1. cubic YKCs2Br6 (space group Fm-3m), ε_biax = +1.2% in the (001) plane: DFT (PBEsol) V/N 40.2 Å³ per atom
2. orthorhombic Nb2MgO5 (space group Cmcm): r2SCAN meta-GGA V/N 12.4 Å³ per atom
3. cubic ordered Zn0.25Cd0.75S (space group P-43m): CHGNet 0.3.0 (machine-learned potential) V/N 24.7 Å³ per atom
4. monoclinic Mn6S4SeTe (space group Cm), +0.5% uniaxial deformation along [001]: SevenNet-0 (machine-learned potential) (remark: not the ground state) V/N 24.7 Å³ per atom
5. triclinic CuS2C2O6F6 (space group P-1): rev-vdW-DF2 V/N 12.6 Å³ per atom [lab value: volume = 13.02 Å³/atom (diffraction)]
6. WCl3Br (space group C2/m), at 1 GPa: MACE-MPA-0+D3(BJ) (machine-learned potential) V/N 22.8 Å³ per atom
7. monoclinic Fe2P2O7 (space group C2/m), +1% uniaxial deformation along [010]: MACE-MPA-0 (machine-learned potential) (remark: doubtful: it relaxed to a cell whose proportions differ from the given one's by over 8%) V/N 11.6 Å³ per atom [lab value: unstrained Fe2P2O7 (P21/c): volume = 10.37 Å³/atom (296 K, diffraction)]
8. cubic SrSiO3 (space group Pm-3m), ε_biax = -0.5% in the (001) plane: r2SCAN meta-GGA V/N 9.8 Å³ per atom [lab value: unstrained SrSiO3 (C2/c): volume = 14.87 Å³/atom (293 K, diffraction)]
9. trigonal Ti3SeTe5 (space group P3m1): rev-vdW-DF2 V/N 25.7 Å³ per atom
10. MgSn5O6 (space group P4mm), +2% biaxial strain in the (001) plane: rev-vdW-DF2 V/N 18.2 Å³ per atom
11. hexagonal CuNiLa2Ge2 (space group P-6m2), ε_biax = +1% in the (0001) plane: DFT (PBEsol) V/N 21.1 Å³ per atom
12. Sc3TiSn2N2 (space group P3m1): r2SCAN+SOC V/N 16.2 Å³ per atom
13. TlNbOBr4 (space group C2): r2SCAN+rVV10 V/N 27.1 Å³ per atom
14. monoclinic NbYSe4 (space group C2/c), ε_biax = +0.75% in the (100) plane: DFT (PBEsol) V/N 24.1 Å³ per atom
15. 3R β-CuCNS: r2SCAN meta-GGA V/N 16.9 Å³ per atom [lab value: CuCNS (Pbca): volume = 16.53 Å³/atom (diffraction)]
16. Cu5AgSe (space group P4/mmm): HSE06 hybrid DFT V/N 14.8 Å³ per atom
17. scheelite VLuO4, +1% uniaxial deformation along [110]: DFT (PBEsol) V/N 11.2 Å³ per atom [lab value: unstrained VLuO4 (I41/amd): volume = 12.80 Å³/atom (298 K, diffraction)]
18. orthorhombic HfGeO4 (space group Cmmm), ε_biax = -1.2% in the (100) plane: MACE-MPA-0 (machine-learned potential) V/N 11.0 Å³ per atom [lab value: unstrained HfGeO4 (I41/a): volume = 10.34 Å³/atom (diffraction)]
19. rhombohedral Ta2Si5C4Ge3 (space group R3m), pressure: 1 GPa: DFT (PBEsol) V/N 14.3 Å³ per atom
20. rhombohedral PbSn3Lu4O14 (space group R-3m): HSE06 hybrid DFT V/N 12.7 Å³ per atom
21. tetragonal ordered PbSe0.5S0.5 (space group P-4m2): SevenNet-0 (machine-learned potential) V/N 38.0 Å³ per atom
22. tetragonal perovskite TiPbO3: HSE06 hybrid DFT V/N 13.6 Å³ per atom [lab value: volume = 12.67 Å³/atom (158 K, diffraction)]
23. Pb2CdSnTe4 (space group Cccm): r2SCAN meta-GGA V/N 32.5 Å³ per atom
24. triclinic In4TeSeS2 (space group P1): r2SCAN+D3(BJ) V/N 29.9 Å³ per atom